Crystal  Space group  System  Theory  Remark  Volume [Å³ per atom]  measured
Zr$_3$Hf$_3$GeSi$_2$  P$\bar{6}$2m, No. 189  -  PET-OMat-S (machine-learned potential)  -  19.6  -
CdTeMoO$_6$  P$\bar{4}$2$_1$m, No. 113  uniaxially strained by +2% along [110]  r²SCAN+rVV10  -  13.9  unstrained CdTeMoO6 (P-421m): volume = 14.07 Å³/atom (293 K, diffraction)
Zn2Hg2STe3  R3m  -  PBEsol  -  28.8  -
TaWMo4CuIr  Pmm2  +3% biaxial strain in the (010) plane  HSE06  -  15.9  -
FeNi$_2$Ga  P4/mmm, No. 123  5 GPa  r2SCAN  doubtful  11.4  -
AgGe$_2$Te$_3$  C2/m, No. 12  C2/m-type ordering  MACE-MPA-0 (machine-learned potential)  -  26.4  -
Pd$_2$Ge  P4/nmm, No. 129  -  PBEsol  -  15.2  -
NbAlMo$_6$  P4/mmm, No. 123  under biaxial strain of +3% in the (001) plane  PBEsol  -  15.9  -